First-principles data

Measurements on CrAs (Pnma) find an ordered moment of 1.7 μB (MnP type, for Cr, double-helical magnetic order). We ran r2SCAN+D3 on CrAs (Pnma) and found that its site-resolved spin magnetic moment of Cr is 2.79 μ_B and its site-resolved spin magnetic moment of As is 0.00 μ_B.
When BaAl₄Se₇ (Pc, no. 7) is calculated with LAK, the unit cell dimension a is 7.757 Å, the b is 6.641 Å, the unit-cell parameter c is 14.988 Å and the β is 120.94 deg.
When CeB₄ (P4/mbm, no. 127) is calculated with BEEF-vdW, with its ensemble's spread, the formation energy is -0.62 eV per atom.
Measurements on Na (Im-3m) find a volume of 39.49 Å³/atom (293 K, diffraction). We ran vdW-DF2 on body-centered cubic Na and found that its volume per atom is 35.5 Å3/atom.
We ran r2SCAN on CuN₃ (I4₁/a, no. 88) (r2SCAN-D4 optimized structure) and found that its high-frequency dielectric constant ε_∞ is 6.31.
We ran r2SCAN0 on NaB₃O₅ (P2₁/c, no. 14) and found that its calculated energy band gap is 8.23 eV.
When alpha-InCl (P213) is calculated with HSE06+D3, the calculated E_g^dir is 2.58 eV.
When NiFe2O4 (Fd-3m) is measured, the formation enthalpy is -1081.1 kJ/mol. We ran LDA on inverse spinel NiFe₂O₄ (Imma, no. 74) and found that its formation energy is -1.31 eV per atom.